Computed values

formula  space group  system  method  remark  result  experimental value
La₂HgPbSi₂  Imm2  uniaxial strain ε = +1.5% along [100]  DFT-PBEsol  -  cell volume per atom 25 A^3/atom  -
Co₆HfZr₂Si₆  C2/m  -  DFT (r2SCAN)  -  cell volume per atom 13 A^3/atom  -
SrMgTi₂O₆  I4̄2m  -  DFT (LDA)  doubtful: it includes the strain energy of another functional's geometry  E_f -3.3 eV atom⁻¹  -
Nb3NiSi4  Pm  -  MACE-MPA-0 (machine-learned potential)  without LO-TO splitting  highest phonon wavenumber at q = 0 (without LO–TO splitting) 443 cm-1  -
BaSrSnTiO₆  Pmmm  -  WC  -  harmonic average of the effective mass of holes over crystal directions 1.116 mₑ  -
Si2N2O  Cmc21  -1% biaxial strain in the (001) plane  DFT-PBEsol  -  longest O bond length in the first coordination shell 1.629 Å; perpendicular strain ε⊥ along the (001) normal 0.173 %  -
metacinnabar (HgS)  -  -  rVV10  -  cell volume per atom 27 A^3/atom  volume 25.05 Å³/atom (diffraction)
anhydrite II (CaSO₄)  -  (001) in-plane biaxial strain of -2.4%  HSE06@PBE  -  calculated smallest valence-to-conduction band gap at the same k-point 8.903 eV  -
Pb₂ScNbO₆  Amm2  -  HSEsol  -  calculated bandgap energy 3.7 eV  Pb2ScNbO6 (alloy, Pm-3m): band gap 3.2 eV (optical absorption edge)
Sr₃MnVO₆  R3̄c  -  PBE+U  -  E_f -2.8 eV atom⁻¹  -
CdInGaTe₄  P222  -  DFT (r2SCAN)  -  cell volume per atom 35 A^3/atom  -
2H-WSe₂  P6₃/mmc  (0001) in-plane biaxial strain of -1.5%  GFN1-xTB (tight binding)  -  elastic strain energy 5.488 meV/atom; mean in-plane normal stress in the tension-positive convention -3.189 GPa  -
Y3Si6N11  P4bm  -  DFT-PBE  -  calculated bandgap energy 3.1 eV  -
PtTe  P63/mmc  -  optB86b-vdW  doubtful: it includes the strain energy of another functional's geometry  relative energy E_rel (reference: R3̄m structure) 141.9 meV/atom  -
Pd3P2S8  P-3m1  -1.5% uniaxial strain along [1-100]  PBE+D3(BJ)  without LO-TO splitting  highest phonon wavenumber at q = 0 (without LO–TO splitting) 701 cm-1  unstrained Pd3P2S8 (P-3m1): highest zone-centre phonon 720 cm⁻¹ (Raman)
marcasite-type RuSb2  Pnnm  -  DFT (r2SCAN)  without LO-TO splitting  highest phonon wavenumber at q = 0 (without LO–TO splitting) 244 cm-1  -